First-principles data

HfO2 (Pca2_1), Ti_Hf-H_i pair, charge -2, spin 1/2, about C1 symmetry, nucleus: O with 2 Hf at 2.02 to 2.12 Å and 1 Ti at 2.12 Å, 2.12 Å from the atom with the most spin by r2SCAN on HSE06 geometries (remark: the electron may be partly the host's own) => ¹⁷O quadrupolar coupling constant CQ 1.69 MHz, Voronoi atomic spin population ρ 0.016 electrons
RuF5(ads) → RuF4(ads) + F(ads) on Ru(0001) at a F precoverage of 11.8 nm⁻², 1.02 nm² of surface per periodic cell by harmonic transition-state theory on RPBE//rev-vdW-DF2 (remark: an adsorbed state may be short-lived; the barrier may be too high, as the path starts above the reactants' lowest state; may be too fast, as any rise to the separated fragments isn't counted; the reactant is unbound in this method, so this means little) => log10 of the rate constant of the forward reaction in s⁻¹ at 200 °C 9.3, log10 of the rate constant of the forward reaction in s⁻¹ at 300 °C 10.2, log10 of the rate constant of the forward reaction in s⁻¹ at 400 °C 10.8
shorted parallel-plate capacitor made of (0001)-oriented WZ Ga0.67Sc0.33N and (001)-oriented, ruthenium-terminated RuAl electrodes, 8 cation planes thick, ordered alloy with zigzag chains of the rarer cation, CsCl-type RuAl strained to fit the film, single domain, at the interface that the polarization points away from by r2SCAN+rVV10 (remark: not checked against measurements; an interface reacted) => areal density of N(film)–Ru(electrode) contacts 14.1 per nm², d_min(N_film–Ru_electrode) 2.01 Å, mean contact distance d(N_film–Ru_electrode) 2.13 Å, areal density of Ga(film)–Ru(electrode) contacts 11.7 per nm², d_min(Ga_film–Ru_electrode) 2.63 Å, mean contact distance d(Ga_film–Ru_electrode) 2.97 Å
Mg3CdTe4 (P-43m), Y_Cd, alloy with an ordered atomic arrangement by HSE06 + a hydrogenic model with r2SCAN's band mass (remark: spin-orbit coupling matters here, and is left out; the host's gap may be too narrow; this method missed its lab check) => (1+/0) level relative to the valence band maximum 2.71 eV, (1+/0) level's depth below the conduction band minimum 0.04 eV
clean AlN(10-10) surface, ordered monolayer of the thiol C2H6S (R-SH → RS* + H*, R = ethyl, H* on a surface anion), 3.24 × 10¹⁴ molecules/cm², 1 per cell by rev-vdW-DF2 (remark: this kind of calculation missed its lab check) => z_max(molecules) − z_max(uncoated surface), excluding H atoms 3.7 Å
a-InGaZnO (In:Ga:Zn = 1:4:1), In atom (bonded to 5 O; 3.89 Å from the defect) at an O vacancy holding one H (charge +1; as H on metal; the missing O was bonded to 1 In and 2 Ga; nearest metals Ga at 2.0 Å, In at 2.1 Å, Ga at 2.2 Å, Ga at 3.1 Å and In at 3.6 Å) by LAK on r2SCAN geometries (remark: such values missed their lab check, which had only other elements; a learned potential made the glass) => ¹¹⁵In quadrupolar coupling constant C_Q -189 MHz
amorphous oxide of Ga and Zn in the atomic ratio 2:1, Ga atom (bonded to 4 O; to 5 O without the defect; 2.77 Å from the defect) at an O vacancy with one H 4.1 Å away (charge -1; as H on metal; the missing O was bonded to 2 Ga and 1 Zn; the metals nearest to the vacant site are Zn at 1.3 Å, Ga at 1.4 Å, Ga at 2.5 Å, Ga at 3.3 Å and Ga at 3.7 Å) by LAK on r2SCAN geometries (remark: such values missed their lab check; a learned potential made the glass; metals trap two of the electrons; includes a lasting rearrangement of the glass) => ⁷¹Ga QCC (C_Q) -30.4 MHz
alpha-Al2O3, C_Al-Mg_Al pair, charge +2, spin 1, about C1 symmetry, nucleus: O with 3 Al at 1.86 to 2.06 Å, 2.75 Å from the atom with the most spin by hybrid DFT (HSE06) => ¹⁷O principal hyperfine coupling constant (smallest in magnitude) 33.4 MHz, intermediate-magnitude principal value of the ¹⁷O hyperfine tensor 33.9 MHz, ¹⁷O A-tensor eigenvalue of largest magnitude -142 MHz, core-polarisation term of the isotropic ¹⁷O HFCC 49.3 MHz
amorphous InGaZnO4 generated with a cooling rate of 3 K/ps, O atom (bonded to 1 In and 3 Zn; to 2 In and 1 Zn without the defect; 2.15 Å from the defect) at an O vacancy with one H 3.6 Å away (charge -1; as H on metal; the missing O was bonded to 2 In and 1 Zn; the metals nearest to the vacant site are Zn at 1.4 Å, Ga at 1.5 Å, In at 2.4 Å, Zn at 2.9 Å and Zn at 3.5 Å) by DFT (r2SCAN) (remark: not checked against measurements; a learned potential made the glass; metals trap two of the electrons, and in HSE06 such forms are almost never as stable as charge +1; without the cell's charged background, about 0.2 eV higher per unit of positive charge; with the core hole its sign may differ) => initial-state contribution to the O 1s binding energy shift from the average over O atoms in the defect-free film -0.33 eV, O 1s binding energy shift without final-state effects, relative to the same atom in the absence of the defect 0.15 eV
(111) face of Ge with one Ge–H bond per top-layer atom, ordered monolayer of the alkene C20H40 (Ge-H* + R-CH=CH2 → Ge-CH2CH2R*, R = octadecyl), 3.61 × 10¹⁴ molecules/cm², 1 per cell by r2SCAN+rVV10 on rev-vdW-DF2 geometries (remark: this kind of calculation missed its lab check; such changes were mostly too negative) => coating-induced vacuum level shift without band bending -0.70 eV
beta-SiC, Pt_Si, total magnetization (μB): 1 for q = +1, 2 for q = 0 by DFT (r2SCAN) (remark: the spin is unsure) => generalised configuration coordinate offset ΔQ between the +1 and 0 charge states 0.70 amu^½ Å, max. atomic displacement, +1/0 0.05 Å
ZrO2 (P2_1/c), isostructural with baddeleyite, unique axis b, β = 99°, axis convention a < b < c by RPBE => cell parameter a 5.229 Å, length of lattice vector b 5.270 Å, length of lattice vector c 5.431 Å, interaxial angle β 99.72 deg; vs expt.: a = 5.148, b = 5.203, c = 5.316 Å (on the paper's own axes)
third transition state in the aqueous cleavage of the Si-N bond of Si(NH2)3-NH2 (a cluster model of silicon nitride) by acid hydrolysis with H3O⁺, 4 further explicit waters, etchant at 1 mol/L, associative path; at this point: 2 H transfers by ωB97M-V/SMD//B3LYP-D4 => Si-N Wiberg bond order (bond to the leaving group) 0.82, IAO charge on the central Si atom 1.73 e, net atomic charge of the leaving N from IAO population analysis -1.04 e
gas-phase ion-pair formation e⁻ + Mo(allyl)(CO)2 → Mo(allyl)(CO)⁻ + CO⁺ + e⁻ by CCSD(T)//ωB97X-D3(BJ) (remark: not checked against measurements; some of this molecule's thresholds have a large triples correction; a ground state's spin is unsure) => thermodynamic threshold (T = 0 K) 14.68 eV
diamond cubic Si (Fd-3m), As_Si-Pt_Si pair, total magnetization (μB): 1 for q = 0, 2 for q = -1 by hybrid DFT (HSE06) (remark: the spin is unsure; such energies were too low in their lab check) => vertical absorption energy for exciting an electron from the defect at charge -1 to the conduction band 0.26 eV, vertical emission energy for radiative hole capture at charge state -1 0.88 eV, vertical optical ionization energy, hole to the valence band, initial charge state 0 1.13 eV
InGaZnO4 (R3m) containing 1.4×10²¹ cm⁻³ of Sc_In defects (11.1% of In sites), periodically doped crystal, Ga and Zn segregated by layer, neutral dopants, cell held at the pristine r2SCAN size and shape, no spin-orbit interaction by DFT (r2SCAN) (remark: not checked against measurements) => host-band free-carrier count per dopant 0.00
amorphous oxide of In and Ga in the atomic ratio 3:1, In atom (bonded to 5 O; to 6 O without the defect; 2.51 Å from the defect) at an O vacancy (charge +2; the missing O was bonded to 4 In; nearest metals In at 2.5 Å, In at 2.6 Å, In at 2.7 Å, In at 2.8 Å and Ga at 2.9 Å) by HSE06 on r2SCAN geometries (remark: such values missed their lab check, which had only other elements; a learned potential made the glass) => ¹¹⁵In quadrupolar coupling constant C_Q -390 MHz
transition state of the gas-phase protolysis MnCp2 + PH3 → Mn(PH2)Cp + CpH, sextet path by ωB97X-D3(BJ) => H-C distance (forming bond) 1.38 Å, H–C Mayer bond order (forming bond) 0.45
loss of one Cl atom from adsorbed MoCl4 to the Mo(321) surface, leaving MoCl3* and Cl*, at a NH precoverage of 12.6 per nm², 1.11 nm² of surface per periodic cell by optB88-vdW//rev-vdW-DF2 (remark: the same calculation in rev-vdW-DF2 missed its lab check on clean surfaces' barriers; it may split as it lands) => energy barrier for the surface reaction from the adsorbed initial state 0.97 eV
MgZnO2 (space group 26, Pmc2₁) with an Ga concentration of 6.6×10²⁰ cm⁻³ on Mg sites (3.12% of them), ordered alloy phase, periodic dopants in the neutral charge state, undoped r2SCAN lattice vectors, spin-orbit effects omitted by DFT (r2SCAN) (remark: not checked against measurements) => M_rms·V_cell for dopant scattering of electrons (q = 0.56 Å⁻¹, states 0.78 eV from Ec) 110 eV Å³
non-polar orthorhombic HfO2 (space group Pbcn) doped with 6.25 cat.% Sn, in-plane cell vectors of the polar phase's (001) plane scaled by 0% biaxial strain, own orientation of lowest energy, one special quasi-random Hf30Sn2O64 cell by r2SCAN+rVV10 => volume per cation site 36.83 Å³, (σxx + σyy)/2 with z along the plane normal, tensile positive 5.2 GPa
amorphous oxide of Ga and Zn in the atomic ratio 1:2, O atom (bonded to 1 Ga and 3 Zn; 3.30 Å from the defect) at interstitial H (charge +1; as a hydroxyl; nearest metals Zn at 2.3 Å, Zn at 2.5 Å, Ga at 2.6 Å, Zn at 2.8 Å and Ga at 2.9 Å) by DFT (r2SCAN) (remark: not checked against measurements; a learned potential made the glass; includes a lasting rearrangement of the glass; without the cell's charged background, about 0.2 eV higher per unit of positive charge; with the core hole its sign may differ) => initial-state contribution to the O 1s binding energy shift from the average over O atoms in the defect-free film 0.04 eV, O 1s binding energy shift without final-state effects, relative to the same atom in the absence of the defect -0.46 eV
interstitial H in amorphous In-Sn-Zn oxide (In:Sn:Zn = 4:1:1), 150-atom sample no. 2, Fermi level at the conduction band minimum, against ½H2 by HSE06 (relaxed in HSE06) (remark: a learned potential made the glass; not checked against measurements) => formation energy of the energetically most favourable site, charge +1 -1.56 eV, energy of formation at the most favourable site (charge -1, only the hydride included at -1) 0.94 eV
an extra Ar atom in amorphous MoN, mean over cells, without zero-point energy by RPBE on rescaled r2SCAN geometries (remark: not checked against measurements; a saddle's energy may be too low, if the glass itself settled; leaves out a cell with no converged saddle; for H in metallic glasses such barriers are mostly above the measured ones; a learned potential made the glass) => activation energy of permeation per atom, from Ar gas 7.89 eV